Simulation summary

1. Mg2AuGa3 [Pmm2]: r²SCAN Vzz at the Au nucleus 27.6 ×10²¹ V/m², quadrupole asymmetry parameter for gold 0.16, absolute value of the nuclear quadrupole coupling constant of gold 364 MHz, maximum gold nuclear quadrupole resonance (NQR) frequency 183 MHz
2. TiRuRhPt [Pmmm]: r²SCAN absolute value of the nuclear quadrupole coupling constant of ruthenium 29.2 MHz, maximum ruthenium nuclear quadrupole resonance (NQR) frequency 7.90 MHz, Vzz at the Pt nucleus -6.25 ×10²¹ V/m², quadrupole asymmetry parameter for platinum 0.30
3. skutterudite CeFe4P12, at the r2SCAN geometry: G0W0 from PBE calculated bandgap 0.7 eV [measured: band gap 0.1 eV (filled skutterudite, NMR)]
4. Ba2S [P4/nmm]: r²SCAN+rVV10 plasma frequency 1.62 eV, square root of the mean-square Fermi velocity 2.84 ×10⁵ m/s, figure of merit ρ0λ 55.8 ×10⁻¹⁶ Ω m², smallest intraband plasma frequency 0.45 eV, largest intraband plasma frequency 1.96 eV, resistivity × MFP along the best axis 38.2 ×10⁻¹⁶ Ω m²
5. SrTiPt2Zn [I-4m2]: r²SCAN Vzz at the Pt nucleus -26.6 ×10²¹ V/m², quadrupole asymmetry parameter for platinum 0.79
6. EuPt4B [P6/mmm]: r²SCAN Vzz at the B nucleus -0.31 ×10²¹ V/m², absolute value of the nuclear quadrupole coupling constant of boron 0.303 MHz, maximum boron nuclear quadrupole resonance (NQR) frequency 0.152 MHz
7. SrRu2O6 [P-31m]: r²SCAN Néel temperature 313 K, maximum magnon velocity 55 km s⁻¹ [measured: Néel temperature 565 K (by neutron diffraction and magnetisation, on a powder)]
8. Ag2ZnZr2F14 [C2/m]: r²SCAN hole effective mass at 18° from [101] 34 m₀
9. TlInSe2(100) (I4/mcm)/La4O4Se3(100) (Amm2) junction: r²SCAN+rVV10 with HSE06 band edges CBO (TlInSe2 − La4O4Se3) -1.38 eV
10. MgCrRh4In2 [P4/mmm]: r²SCAN with spin–orbit coupling MAE/V 0.65 MJ/m³, magnetic anisotropy energy (MAE) 0.50 meV per magnetic atom
11. ScCrAs2 [R-3m]: r²SCAN with spin–orbit coupling orbital magnetic moment of chromium with spins along c 0.001 μB, orbital magnetic moment of arsenic with spins along c 0.002 μB, orbital contribution to the Sc magnetic moment with spins oriented along the a axis -0.005 μB, orbital contribution to the Cr magnetic moment with spins oriented along the a axis -0.004 μB, orbital contribution to the As magnetic moment with spins oriented along the a axis 0.002 μB
12. Ti2VRh [P4/mmm]: r²SCAN Néel temperature 203 K, magnetic transition temperature from mean-field theory (MFT) 401 K, Curie–Weiss temperature -569 K, maximum magnon velocity 73 km s⁻¹, spin-wave velocity along the slowest direction 48 km s⁻¹
13. SnO(001) (P4/nmm) grown on SiO2(001) (P4_32_12): r²SCAN+rVV10 work of separation 0.40 J/m2, shortest film–substrate distance 2.30 Å, interface dipole (ID) -0.92 eV
14. TaCo [Pnma]: r²SCAN with spin–orbit coupling MAE/V 1.67 MJ/m³, magnetic anisotropy energy (MAE) 0.30 meV per magnetic atom
15. RhPd4Pt3 [Pmm2]: r²SCAN with spin–orbit coupling orbital moment μL of Rh for b-axis magnetisation 0.089 μB, orbital contribution to the Rh magnetic moment with spins oriented along the a axis 0.060 μB
16. CaLu2O4 [Fd-3m]: GW (G0W0 from r²SCAN) calculated direct gap Eg^dir 6.31 eV, calculated band gap with SOC 6.01 eV, calculated lowest direct bandgap including spin-orbit interaction 6.01 eV
17. Ba2P [Cmce]: r²SCAN+rVV10 average volume per atom 49 Å3/atom
18. PbS(100) (Fm-3m) covered by Nb(100) (Im-3m): r²SCAN+rVV10 with HSE06 band edges (remark: this method failed a lab check: a barrier's change between two metals on one substrate) Schottky barrier height for electrons -0.04 eV
19. Ba3AlSb3 [Cmce], electrons as charge carriers: r²SCAN with spin–orbit coupling (remark: The undoped crystal's own electrons and holes change the coefficient by 10 μV/K or more up to 10¹⁸ per cm³ at 600 K and up to 10¹⁹ at 900 K, and the second set's often at heavier doping and lower temperature too. Those values hang on the gap, and on giving electrons and holes the same relaxation time. r2SCAN usually makes a gap too narrow. HSE06 gives these bands a gap of 0.80 eV) maximum power factor divided by relaxation time at 600 K with a Seebeck coefficient magnitude of at least 100 μV/K 11 ×10¹⁰ W/(m K² s)
20. CsZnCrTe3 [P2_1/m]: r²SCAN with spin–orbit coupling MAE/V 0.059 MJ/m³, magnetic anisotropy energy (MAE) 0.072 meV per magnetic atom
21. Ca3Ir2Sn4 [C2/m]: r²SCAN Vzz at the Ir nucleus 17.5 ×10²¹ V/m², quadrupole asymmetry parameter for iridium 0.26, absolute value of the nuclear quadrupole coupling constant of iridium 345 MHz, maximum iridium nuclear quadrupole resonance (NQR) frequency 174 MHz
22. P4mm BaTiO3(100) on Cmce Ba2PdF6(100): r²SCAN+rVV10 with HSE06 band edges VBO (BaTiO3 − Ba2PdF6) -0.09 eV, CBO (BaTiO3 − Ba2PdF6) -0.83 eV
23. zincblende Ge0.5Si0.5: r²SCAN maximum Pockels coefficient r_max 0.10 pm/V, maximum n³r 4.65 pm/V, largest electro-optic n³r normalised to the permittivity along the field 0.36 pm/V
24. ordered Hg0.5Cd0.5O [R-3m], interstitial Hg (Hg_i): r²SCAN with HSE06 band edges (remark: further charges may be stable) luminescence peak if a centre of charge 0 captures a hole radiatively 0.99 eV
25. ScHfFeIr [F-43m]: r²SCAN mean spins by Hirshfeld partitioning (Fe) 1.21 μB
26. layered lithium chromium oxide [R-3m]: r²SCAN Curie–Weiss temperature -354 K [measured: Curie-Weiss temperature -570 K (α-NaFeO2 type)]
27. Ca4IrZn [C2/c], 193Ir Mössbauer spectrum: r²SCAN Mössbauer quadrupole splitting of iridium -4.79 mm/s, Vzz at the Ir nucleus -31.1 ×10²¹ V/m², quadrupole asymmetry parameter for iridium 0.03
28. Ba3Ir [Cmmm]: r²SCAN+rVV10 Fermi-level density of states 0.63 per eV per atom, band-structure Sommerfeld coefficient γ_band 5.96 mJ/(mol K²), Fermi-level density of states g(EF) in the presence of SOC 0.67 per eV per atom
29. PbTmInCl6 [P-31c]: HSE (remark: 4f levels left out) calculated band gap with SOC 3.61 eV, calculated lowest direct bandgap including spin-orbit interaction 3.67 eV
30. m-lanthanum vanadate, vanadium-on-La antisite: r²SCAN with HSE06 band edges full width at half maximum of the emission band at 300 K for hole capture at charge 0 0.67 eV
31. Bi2SiO5(110) (Cmc2_1)/Cu3TaS4(110) (P-43m) junction: r²SCAN+rVV10 with HSE06 band edges (remark: this method missed its lab check) CBO (Bi2SiO5 − Cu3TaS4) -0.28 eV
32. BaSr2O3 [P-3m1], La-on-Ba substitution (La_Ba), growth conditions most conducive to defect formation: r²SCAN with HSE06 band edges (remark: further charges may be stable) defect formation energy at mid-gap -1.57 eV